DFT results

According to LDA+U, MgMnO₆Te (#149) (remark: not the ground state) has a volume of 10.5 Å³/atom.

In the lab, ILi (Fm-3m) shows a highest zone-centre phonon of 144 cm⁻¹ (film, far-infrared transmission). At the HSE06+D3 level, ILi (#164) (-0.5% strain applied along the [11̄00] axis) (remark: without LO-TO splitting) shows an ω_max(Γ) of 291 cm-1.

According to HSE06, Ti2RhPtGa2 (P-6m2) (+0.8% biaxial strain in the (0001) plane) has a volume of 14.9 Å³/atom.

According to SevenNet-0+D3(BJ) (machine-learned potential), Be₄InIr (#216) has a GH of 72.50 GPa, a Hill-averaged Young's modulus of 196.7 GPa, an elastic modulus C11 of 326.6 GPa, an elastic modulus C12 of 179.8 GPa, an elastic modulus C44 of 71.92 GPa and a Poisson's ratio (Voigt–Reuss–Hill average) of 0.357.

At the r2SCAN+D4 level, AuAsS2 (Pm) (remark: doubtful) shows a hole eff. mass (directional harmonic avg.) of 0.949 m0.

At the LDA level, BiLi₂LuTe₄ (#10) shows a calculated Eg of 1.24 eV.

According to r2SCAN, La₂P₂PdPt (#187) ((0001)-plane biaxial strain: -1%) (remark: without LO-TO splitting) has an ω_max(Γ) of 289 cm-1.

At the mBEEF level, chalcopyrite AlCuS₂ (#122) shows a ΔEf of -0.94 eV atom⁻¹.

In experiments on AlO4Ta (C2/m), the volume is 11.73 Å³/atom (diffraction). According to PBEsol, AlO₄Ta (#13) has a volume of 10.0 Å³/atom.

At the r2SCAN level, Au₂Sn₂Sr (#11) shows a ΔEf of -0.59 eV atom⁻¹.

At the TM level, TiRh2Ge2 (I4/mmm) (+1% biaxial strain in the (001) plane) shows an electronic DOS in a window of about ±0.2 eV centered on the Fermi energy of 0.592 states/eV per atom.

At the r2SCAN level, wurtzite CdSe (P63mc) (+2.25% shear strain between [1-100] and [0001]) shows a nearest-neighbor distance averaged over all atoms of 2.654 Å, a shortest center-to-vertex distance in the Se coordination polyhedron of 2.653 Å and a distance from Se to its farthest first-shell neighbor of 2.661 Å.

According to SOGGA11-X, Cd3HgSTe3 (P3m1) (-1.5% uniaxial strain along [11-20], other dimensions held) has a calculated Eg of 2.10 eV.

According to PBEsol, GaIO₆Sn (#149) has a volume of 13.4 Å³/atom.

At the MACE-MPA-0 (machine-learned potential) level, CsPZn (#194) shows a volume of 29.8 Å³/atom.

According to PBEsol, BrClH₂Li₄O₂ (#6) has a GH of 14.69 GPa, a Hill-averaged Young's modulus of 38.68 GPa, a Poisson's ratio (Voigt–Reuss–Hill average) of 0.316, an isotropic aggregate VP of 4.682 km s⁻¹ and a polycrystalline transverse sound velocity of 2.426 km s⁻¹.

According to r2SCAN, Ca3NF3 (Pm-3m) has a volume of 15.7 Å³/atom.

At the PET-OMat-S (machine-learned potential) level, InGa2Al2Sb5 (I-4m2) shows a lowest Γ-point phonon frequency excluding acoustic modes (imaginary reported as negative) of 39.09 cm-1, a directionally averaged lattice thermal conductivity κL at room temperature of 11.05 W/m-K, a κph(300 K) perpendicular to the c axis of 12.97 W/m-K and an average lattice thermal conductivity of the isotopically pure crystal at room temperature of 11.16 W/m-K.

At the HSE06 level, Ba₂H₇Mn (#8) (using the Ba₂ReH₇ cell parameters) shows a lowest Γ-point phonon frequency excluding acoustic modes (imaginary reported as negative) of 27.07 cm-1.

According to r2SCAN, VTi3C4 (I4/mmm) has an electronic DOS in a window of about ±0.2 eV centered on the Fermi energy of 0.300 states/eV per atom.

At the SevenNet-l3i5 (machine-learned potential) level, AlGaNiPd (#216) shows a bulk modulus B0 of 141 GPa.

At the PET-OMAD-S (machine-learned potential) level, Al3Pb (Pm-3m) shows a highest Gamma-point phonon wavenumber of the calculated cell of 188.4 cm-1.

At the PBEsol+SOC level, Al₃Co₄Ge (#123) ((001) plane strained biaxially by -3%, remaining dimensions unchanged) shows a total magnetic moment per atom of 0.13 Bohr magnetons per atom.

At the r2SCAN+D3(BJ) level, Cl₆Hg₂Mg (#12) shows a ΔEf of -1.26 eV atom⁻¹.

According to r2SCAN+D3(BJ)-ATM, O₇Sb₂Zn₂ (#12) has a volume of 14.0 Å³/atom.

According to PBEsol, Mg2NiN2 (C2/m) has a volume of 11.7 Å³/atom.

According to r2SCAN, InMg₃N₃ (#123) (remark: without LO-TO splitting) has an ω_max(Γ) of 661 cm-1.

According to PBEsol, BaCaN₂Sb₂ (#115) has a ΔEf of -0.36 eV atom⁻¹.

At the Stillinger-Weber (force field) level, CdS₄Zn₃ (#115) (remark: without LO-TO splitting) shows an ω_max(Γ) of 462 cm-1.

According to PET-OMat-S (machine-learned potential), Al₃NiTi₂ (#166) has a ΔEf of -0.50 eV atom⁻¹.

Experiment gives SrZnO2 (Pnma) at ambient pressure a volume of 13.90 Å³/atom (diffraction). At the LDA level, SrZnO2 (Pnma) (at 8 GPa) shows a volume of 11.9 Å³/atom.

According to r2SCAN, B₄TaY (#191) has a volume of 10.3 Å³/atom.